Calculated properties

Compound	Space group	System	Functional	Remark	Result	experiment
Ru7Si4	P-6m2	-	GGA-PBE	-	formation energy -0.20 eV per atom	-
ordered Sn$_{0.5}$Si$_{0.5}$O$_2$	P2$_1$	-	SevenNet-0 (machine-learned potential)	-	shear modulus (Hill average) 15.33 GPa; Young's modulus (Hill average) 36.52 GPa; Poisson's ratio (Hill average) 0.191; longitudinal speed of sound in a polycrystal 3.549 km/s; transverse speed of sound in a polycrystal 2.194 km/s; elastic Debye temperature 273.3 K	-
ordered MoS$_{0.5}$Te$_{1.5}$	P3m1	-	rev-vdW-DF2	-	formation energy -0.40 eV per atom	-
HfO$_8$TiZr$_2$	P$\bar{1}$	+3% biaxial strain in the (001) plane, other dimensions held	MACE-MPA-0 (machine-learned potential)	-	energy relative to the unstrained cell 28.14 meV/atom; mean in-plane stress, positive in tension 11.26 GPa	-
Co$_5$Ge$_6$HfNi	Cmm2	at 10 GPa	vdW-DF-cx	-	density of states within about 0.4 eV of the Fermi level 0.683 states/eV per atom; largest spin moment on one atom 0.004 μB	-
Al$_2$As$_2$GaP	I$\bar{4}$m2	-	LDA	-	hole mass (harmonic mean over directions) 0.221 m_e	-
FeO$_6$SbSr$_2$	C2/m	-	PBE+U	-	volume 12.9 Å³ per atom	-
CHfSiTi	R3m	+3% biaxial strain in the (0001) plane	r²SCAN	-	calculated band gap 0.00 eV	-
Co$_6$FeMn	P4/mmm	-	GGA-PBEsol	doubtful	net magnetic moment 0.92 μB per atom	-
ordered NiAl$_{0.75}$In$_{0.25}$	Im$\bar{3}$m	-	PET-OMat-S (machine-learned potential)	-	longitudinal speed of sound in a polycrystal 5.769 km/s; transverse speed of sound in a polycrystal 2.973 km/s; elastic Debye temperature 421.7 K	-
CLi	Immm	-	LDA	-	hole mass (harmonic mean over directions) 1.794 m_e	-
ordered In$_{0.5}$Al$_{0.5}$N	P4/mmm	-	GGA-PBEsol	-	volume 10.7 Å³ per atom	-
ordered Hf$_{0.25}$Zr$_{0.75}$O$_2$	Pmm2	+1% biaxial strain in the (010) plane	GLLB-SC	-	calculated smallest direct gap 7.326 eV	-
nitratine (NNaO$_3$)	R$\bar{3}$c	-0.75% biaxial strain in the (11-20) plane	GGA-PBE	-	strain normal to the (11-20) plane 0.484 %	-
B$_{12}$C$_2$Mg	R$\bar{3}$m	-	PET-OMAD-S (machine-learned potential)	-	volume 7.7 Å³ per atom	-
Al$_2$Mo	I4/mmm	-	SevenNet-0 (machine-learned potential)	without LO-TO splitting	highest zone-center phonon frequency 285 cm⁻¹	-
ZrPtSe4	P2/m	-	SevenNet-0+D3(BJ) (machine-learned potential)	-	shear modulus (Hill average) 14.44 GPa; Young's modulus (Hill average) 40.12 GPa; Poisson's ratio (Hill average) 0.390	-
Se$_5$Te	C2	-	LDA	doubtful: the gap is so narrow that the bands may be inverted	mean electron effective mass 0.06 electron masses	-
Co$_6$NiPt	P$\bar{6}$m2	+0.8% uniaxial strain along [0001]	GGA-PBEsol	-	net magnetic moment 1.36 μB per atom	-
MgO$_3$Si	C2/m	+3% biaxial strain in the (100) plane, other dimensions held	MACE-MPA-0 (machine-learned potential)	-	energy relative to the unstrained cell 22.48 meV/atom; mean in-plane stress, positive in tension 10.73 GPa	-
antifluorite Cl$_6$K$_2$Sn	-	+1.5% biaxial strain in the (001) plane	GGA-PBE	-	volume 30.2 Å³ per atom	unstrained Cl6K2Sn (Fm-3m): volume 27.64 Å³/atom (diffraction)
AlO$_4$Ta	C2/m	+1.5% biaxial strain in the (001) plane	HSE06@PBE	-	calculated band gap 5.95 eV	-
Sc₂PCl	No. 69	at 9 GPa	rSCAN	-	density of states within about 0.2 eV of the Fermi level 0.568 states/eV per atom	-
HfSi$_2$Ta	P4/mmm	-	PET-OMat-S (machine-learned potential)	-	volume 18.0 Å³ per atom	-